bcc iron [#229], (111) plane strained biaxially by +1.5%
functional: DFT-LDA
V/N: 10.8 Å^3/atom
measured: unstrained Fe (Im-3m): volume = 11.70 Å³/atom (8 K, diffraction)

orthorhombic AuTe2I [#51], (010) plane strained biaxially by +3%
functional: r2SCAN meta-GGA
V/N: 33.4 Å^3/atom
measured: unstrained AuTe2I (Pmma): volume = 30.24 Å³/atom (diffraction)

tetragonal MnFeNi6 [#123]
functional: DFT (PBEsol)
V/N: 10.7 Å^3/atom

hexagonal LaHg2 [#191]
functional: PW91
V/N: 27.1 Å^3/atom
measured: volume = 25.83 Å³/atom (diffraction)

monoclinic BaTi2O5 (barium dititanate) [#12], (001) plane strained biaxially by -3%
functional: SevenNet-0 (machine-learned potential)
V/N: 13.0 Å^3/atom
measured: unstrained BaTi2O5 (C2/m): volume = 12.68 Å³/atom (diffraction)

tetragonal ordered Zr0.5Ti0.5O2 [#119], (001) plane strained biaxially by +1.6%
functional: DFT (PBEsol)
V/N: 12.9 Å^3/atom

B2 PtAl [#221]
functional: rev-vdW-DF2
V/N: 14.6 Å^3/atom

tetragonal KYZr2O6 [#123]
functional: DFT (PBE)
V/N: 14.0 Å^3/atom

FeB-type hafnium monosilicide
functional: MACE-MPA-0 (machine-learned potential)
V/N: 17.0 Å^3/atom
measured: volume = 16.97 Å³/atom (diffraction)

hexagonal B3N2P [#194]
functional: rVV10
V/N: 11.6 Å^3/atom

TaVS5 [Pm]
functional: DFT-LDA
V/N: 19.4 Å^3/atom

rhombohedral ordered In0.8Ga0.2Sb [#160], at 6 gigapascals
functional: PET-OMat-S (machine-learned potential)
V/N: 31.2 Å^3/atom

tetragonal Mg4CuO5 [#139], (001) plane strained biaxially by -2%
functional: PET-OMat-S (machine-learned potential)
V/N: 9.5 Å^3/atom

hexagonal Pd2Si (palladium silicide) [#194]
functional: DFT (PBEsol)
V/N: 13.9 Å^3/atom
measured: Pd2Si (P-62m): volume = 13.94 Å³/atom (diffraction)

MnCoNi2 [Pmmm], -1.5% uniaxial strain along [001]
functional: CHGNet 0.3.0 (machine-learned potential)
V/N: 11.0 Å^3/atom

HfNbTi2O8 [P422]
functional: DFT (PBEsol)
V/N: 10.1 Å^3/atom

WNb2C3 [P-3m1], +2% biaxial strain in the (0001) plane
functional: PET-OMAD-S (machine-learned potential)
V/N: 10.9 Å^3/atom

cubic Sr2HfGeO6 [#225]
functional: revPBE
V/N: 12.9 Å^3/atom

monoclinic TiSn2Si3O12 [#3], (100) plane strained biaxially by +1%
functional: rigid-ion Morse (force field)
V/N: 16.6 Å^3/atom

W7Co [C2/m]
functional: r2SCAN meta-GGA
remark: not the ground state
V/N: 15.4 Å^3/atom

alpha-cristobalite SiO2 [P41212]
functional: DFT-LDA
V/N: 12.0 Å^3/atom
measured: volume = 14.36 Å³/atom (301 K, diffraction)

cuprite (cuprous oxide), -3% [111] uniaxial strain
functional: DFT (PBEsol)
V/N: 12.8 Å^3/atom
measured: unstrained Cu2O (Pn-3m): volume = 12.96 Å³/atom (diffraction)

tetragonal ordered Sn0.5Si0.5O2 [#113]
functional: SevenNet-0 (machine-learned potential)
V/N: 10.2 Å^3/atom

cubic BaSrYTaO6 [#216]
functional: DFT (PBE)
V/N: 15.2 Å^3/atom

tetragonal GaBAs2 [#115]
functional: DFT (PBE)
V/N: 18.5 Å^3/atom

TiSSe [C2/m]
functional: rev-vdW-DF2
V/N: 20.5 Å^3/atom

rhombohedral In2AlGaO6 [#146]
functional: PET-OMAD-S+D3(BJ) (machine-learned potential)
V/N: 10.7 Å^3/atom

orthorhombic ZrNiSi2 [#31], +3% [001] uniaxial strain
functional: PET-OMat-S (machine-learned potential)
V/N: 14.7 Å^3/atom

Li4PCl [R-3m], +2% biaxial strain in the (0001) plane
functional: DFT-LDA
V/N: 17.6 Å^3/atom

monoclinic ordered Sc0.5Al0.5N [#8], -1.5% [001] uniaxial strain
functional: r2SCAN meta-GGA
V/N: 12.0 Å^3/atom

NbV2Si6 [C222]
functional: MACE-MPA-0 (machine-learned potential)
V/N: 13.3 Å^3/atom

trigonal ZrSn3S4Se4 [#156]
functional: rev-vdW-DF2
V/N: 24.5 Å^3/atom